Simulation summary

Crystal; Space group; System; Method; Atomic volume [Å^3/atom]; experimental value
FeCo₂PtNi₄ intermetallic; Pmmm, orthorhombic; -; HSE06; 12.1; -
Sc4RuCo; I422; at 4 GPa; LDA; 17.2; -
rubidium tetrachloroaurate(III); C2/c, monoclinic; -; r2SCAN; 29.6; volume = 29.33 Å³/atom (diffraction)
C₆H₈N₁₀O₁₀; P-1, triclinic; +0.8% (010) biaxial strain; HSE06+D3; 10.2; unstrained C6H8N10O10 (P-1): volume = 10.11 Å³/atom (173 K, diffraction)
C₅N₄; R3c, rhombohedral; external pressure of 3 GPa; PBEsol+D3(BJ); 11.4; -
D022 niobium trialuminide; I4/mmm, tetragonal; -; SevenNet-0 (machine-learned potential); 16.1; -
ordered Zr₀.₇₅Ti₀.₂₅O₂; P-43m, cubic; external pressure of 7.5 GPa; PBEsol; 10.4; -
cobalt platinum iridium silicide (Co₂Pt₅Ir₃Si₅); R3m, rhombohedral; -; PET-OMat-S (machine-learned potential); 15.9; -
BaZn₂ intermetallic; C2/c, monoclinic; -; PBEsol; 24.4; -
TaZr2S2Se4; P3m1; -; r2SCAN+D3(BJ); 23.9; -
TaPd₂ intermetallic; Immm, orthorhombic; -; PET-OMat-S (machine-learned potential); 15.9; volume = 15.36 Å³/atom (diffraction)
WNi₅Al₄ intermetallic; P4/mmm, tetragonal; -; HSE06; 11.9; -